Task: estimate the PBEsol result for RuNiSi [F-43m].
Answer: frequency of the lowest Γ-point optical mode (negative values denote imaginary frequencies) 223.6 1/cm

Task: estimate the PBE result for TaVMoSi6 [P2].
Answer: average volume per atom 13.7 Å^3/atom

Q: What does PBEsol give for Hf4TiCN4 [R3m] (-1.5% biaxial strain in the (0001) plane)?
A: The DOS near E_F (about ±0.2 eV) is 0.302 states/eV per atom, the ΔE vs. the undeformed cell is 8.359 meV atom⁻¹ and the average in-plane stress (tensile positive) is -7.961 GPa.

Q: What does MACE-MPA-0 (machine-learned potential) give for CuO (copper monoxide) [Fm-3m]?
A: The average volume per atom is 9.4 Å^3/atom.
As measured, CuO (C2/c) has a volume of 10.13 Å³/atom (diffraction).

Q: What does PBE give for Mn (elemental manganese) [Fmmm] (under 15 GPa)?
A: The magnetic moment is 0.00 μ_B/atom.

Q: What does MACE-MPA-0 (machine-learned potential) give for alpha-BiB3O6 [C2]?
A: The frequency of the lowest Γ-point optical mode (negative values denote imaginary frequencies) is 120.2 1/cm.

Q: What does PBE give for Y3LuO6 [R3] (+2.4% (0001) biaxial strain)?
A: The out-of-plane strain ε_⊥ for the (0001) orientation is -2.206 %.

Q: What does PBEsol give for a sheet of FeCrO4?
A: The WF is 7.04 eV.